compound & space group & system & functional & remark & result & experiment \\
\hline
(100) Cd$_{4}$HgSSe$_{4}$ surface & Imm2, No. 44 & t$_{film}$ = 8.6 Å & DFT (r2SCAN) & - & theoretical band gap 1.53 eV & - \\
SrLaAgIn & F-43m, No. 216 & - & hybrid DFT (HSE06) & - & theoretical band gap 0.00 eV & - \\
Ba3LaO4 & C2/m & (010) surface, 7.5 Å film & vdW-DF-cx & - & density of states within about 0.2 eV of the Fermi energy 0.424 states/eV per atom & - \\
(101) RhSn$_{2}$ surface & I4/mcm, No. 140 & t$_{film}$ = 10.6 Å & hybrid DFT (HSE06) & doubtful: it includes the strain energy of another functional's geometry & surface energy 0.91 J/m2 & - \\
Fe$_{2}$CoPt$_{3}$ & - & thin film exposing the (010) face, approximately 11 Å in thickness, {110}-oriented in the parent tetragonal frame, copper in place of the outermost iron & hybrid DFT (HSE06) & - & E$_{vac}$ − E$_{F}$ 4.79 eV & - \\
CaTiF6 & C2/m & (100) surface, 8.2 Å film & DFT (PBEsol) & - & ionisation energy 9.54 eV & - \\
Mg$_{2}$Au$_{4}$CuSn & R-3m, No. 166 & neutral vacancy on the Au sublattice ($\mathrm{V_{Au}}$) (14-fold site), 32-atom supercell & HSE12s & - & density of states within about 0.4 eV of the Fermi energy 0.244 states/eV per atom & - \\
Sn$_{3}$S$_{4}$Se$_{2}$ & - & As atom occupying a Se lattice site ($\mathrm{As_{Se}}$) in a sheet, x_As = 25% & hybrid DFT (HSE06) & doubtful & theoretical largest gap near E$_{F}$ 0.925 eV & - \\
VSn$_{2}$Se$_{6}$ & R-3, No. 148 & isolated sheet, 2-layer slab & HSE12s & not the ground state; doubtful & theoretical band gap 0.00 eV & - \\
beta-Y$_{2}$Si$_{2}$O$_{7}$ & C2/m, No. 12 & - & BEEF-vdW & - & average volume per atom 13.4 Å^3/atom & volume = 12.91 Å³/atom (100 K, diffraction) \\
TiNb2C & P63/mmc & - & SevenNet-0 (machine-learned potential) & - & frequency of the lowest Γ-point optical mode (negative values denote imaginary frequencies) 33.14 cm^-1 & - \\
Ag$_{4}$SiGeTe$_{6}$ & Cm, No. 8 & - & vdW-DF2 & doubtful: it includes the strain energy of another functional's geometry & formation energy -0.01 eV per atom & - \\
Ca5Mg & P4/mmm & (110) surface, 11.1 Å film & DFT (r2SCAN) & - & nearest-neighbor distance averaged over all atoms 3.588 Å; film thickness (nucleus to nucleus) 8.431 Å; min. internuclear distance 3.331 Å & - \\
(010) Rb$_{2}$P$_{2}$MnS$_{6}$ surface & P2$_{1}$/c, No. 14 & t$_{film}$ = 6.1 Å & GAM & - & ionisation energy 4.39 eV & - \\
TiSnS$_{3}$Se & Pm, No. 6 & isolated sheet, 1L & PET-OMat-S+D3(BJ) (machine-learned potential) & - & energy of cleavage 0.38 J/m2 & - \\
Ti5In2Bi & I4/mmm & - & DFT (PBEsol) & - & formation energy -0.20 eV per atom & - \\